Q: What does DFT (LDA) give for Sb2SeTe2 in Pm (remark: doubtful: it includes the strain energy of another functional's geometry)?
A: The formation enthalpy is -0.18 eV per atom.

Q: What does PBE+D3(BJ) give for a sheet of WCTe in Cmc21 (3 layers) (remark: doubtful)?
A: The cleavage energy Ecl is -0.01 J m-2.

Q: What does DFT-PBE give for As substituting for Ge in Si2CGe in P3m1 (1 in 9)?
A: The cell parameter a is 3.468 angstrom, the lattice constant c is 5.943 angstrom, the ⟨d⟩ from the doped site to its 4 NNs is 2.346 angstrom and the volumetric strain based on volume per atom is 0.211 %.

Task: estimate the DFT-PBEsol result for Cs3RbF4 in Pm-3m.
Answer: compression modulus 26 GPa

Q: What does HSE06@PBE give for a P substitutional on S in Li2S in Immm (under +3.6% of biaxial strain in the (110) plane, 1 in 16)?
A: The theoretical widest DOS gap near the Fermi level EF is 2.213 eV, the theoretical energy separation between the highest filled and lowest empty states is 1.308 eV, the total spin moment per cell is 1 μ_B and the largest atomic spin magnetic moment is 0.246 μ_B.

Task: estimate the DFT-r2SCAN result for a sheet of BN in P-6m2 (2 layers) (remark: doubtful).
Answer: E_vac − E_VBM 6.10 eV

Task: estimate the DFT-PBE result for RuIr in P4/mmm.
Answer: cell parameter a 2.710 angstrom and lattice constant c 3.846 angstrom

Task: estimate the DFT-PBEsol result for GeTe in P63/mmc (remark: doubtful).
Answer: DOS within ~0.2 eV of EF 0.128 states/eV per atom

Q: What does DFT-PBEsol give for Ba2SiGeO6 in P21?
A: The mean nearest-neighbour (NN) distance of germanium for a coordination number of 4 is 1.767 angstrom and the mean nearest-neighbour (NN) distance of silicon for a coordination number of 4 is 1.645 angstrom.

Task: estimate the PET-MAD-S 1.6 (machine-learned potential) result for Zn4Si3GeN8 in P1.
Answer: formation enthalpy -0.84 eV per atom

Task: estimate the DFT-PBE result for K2AgAuO4 in P-1.
Answer: V/N 16.1 Å3/atom

Task: estimate the DFT-PBEsol result for the TiHf2NbC4(010) surface in C2/m (4.8 Å film).
Answer: WF 3.83 eV

Task: estimate the PET-OMat-S (machine-learned potential) result for Zn5S3Se2 in Cm.
Answer: V/N 21.5 Å3/atom

Task: estimate the DFT-PBEsol result for the FeSi-type AlPt(001) surface (9.7 Å film).
Answer: DOS within ~0.2 eV of EF 0.295 states/eV per atom

Task: estimate the PBE+D4 result for the ZB InP(110) surface (14.5 Å film).
Answer: conduction band minimum below the vacuum level 4.21 eV
Experimentally, it has an electron affinity of 4.4 eV ((110) face, derived from the photoelectric threshold).

Task: estimate the DFT-PBEsol result for a neutral Si-on-Ge antisite (site 2 of 2) in Ge2SiN4 in Cc (28-atom cell).
Answer: mean outward relaxation of the nearest neighbours around the defect -0.094 angstrom and largest displacement of a host atom 0.102 angstrom